Computed values

Compound & Space group & System & Functional & Remark & Result & experiment \\
\hline
rhombohedral Ca₂SbI & R3̄m & - & DFT (LDA) & - & formation energy from the elements -1.46 eV/atom & - \\
hexagonal SnZrScC & P6̄m2 & - & DFT-PBEsol & - & electrical resistivity at 300 K 18.2 micro-ohm cm & - \\
rhombohedral ordered Sc₀.₂In₀.₄Ga₀.₄N & R3m & - & DFT-HSE06 & - & lowest zone-center optical phonon frequency (negative if imaginary) 56.62 1/cm & - \\
SrHg3Ga & I4mm & +0.75% uniaxial strain along [100] & DFT-PBEsol & - & DOS near EF (about ±0.2 eV) 0.425 states/eV per atom; strain energy per atom 0.194 meV atom⁻¹; longitudinal stress in uniaxial tension (+) or compression (−) 0.344 GPa & - \\
tetragonal Cu₂PdFe & P4mm & +2% uniaxial strain along [100] & DFT-PBEsol & - & DOS near EF (about ±0.2 eV) 0.612 states/eV per atom; average Fermi velocity 4.189 10⁵ m/s; spin polarization near the Fermi level -44.11 %; largest atomic spin magnetic moment 2.773 Bohr magnetons; strain energy per atom 2.315 meV atom⁻¹; longitudinal stress in uniaxial tension (+) or compression (−) 2.684 GPa & - \\
Pt2AuCu & P4/mmm & - & EAM (force field) & - & V/N 14.4 Å3/atom & - \\
orthorhombic Ni₂CoMn₃ & Pmmm & - & DFT-r2SCAN & not the ground state & DOS near EF (about ±0.2 eV) 0.537 states/eV per atom; spin polarization near the Fermi level -44.68 %; largest atomic spin magnetic moment 3.520 Bohr magnetons & - \\
Li2O & Pnma & -1% uniaxial strain along [010] & r2SCAN+D4 & - & lowest zone-center optical phonon frequency (negative if imaginary) 163.2 1/cm; orientationally averaged electronic relative permittivity εr,∞ 2.864; static refractive index n(0) averaged over directions 1.692 & unstrained Li2O (Fm-3m): electronic permittivity 2.68 (infrared reflectivity), refractive index 1.644 (at 589 nm, handbook value) \\
orthorhombic AlCo₃Mn₂ & Cmmm & - & DFT-HSE06 & doubtful & V/N 13.4 Å3/atom & - \\
orthorhombic NbTaHfC₃ & Imm2 & - & DFT-r2SCAN & - & lowest zone-center optical phonon frequency (negative if imaginary) 131.9 1/cm & - \\
ZrSi2 & P6422 & on the lattice of TaSi2 & DFT-r2SCAN & - & DOS near EF (about ±0.2 eV) 0.394 states/eV per atom & - \\
hexagonal GaP & - & - & PBEsol+D4 & without LO-TO splitting & highest phonon wavenumber at q = 0 (without LO–TO splitting) 377 1/cm & GaP (F-43m): highest zone-centre phonon 364.8 cm⁻¹ (far-infrared ellipsometry) \\
rhombohedral GaAl₆N₃As₄ & R3m & - & optB88-vdW & doubtful: it includes the strain energy of another functional's geometry & formation energy from the elements -0.60 eV/atom & - \\
Cu2YBiO6 & R3 & - & DFT-r2SCAN & doubtful & computed min. direct gap 0.625 eV & - \\
hexagonal W₂VN₃ & P6̄2c & - & vdW-DF-cx & - & DOS near EF (about ±0.4 eV) 0.525 states/eV per atom & - \\
ScHfTi4 & P-6 & - & PET-OMAD-S (machine-learned potential) & - & V/N 18.5 Å3/atom & - \\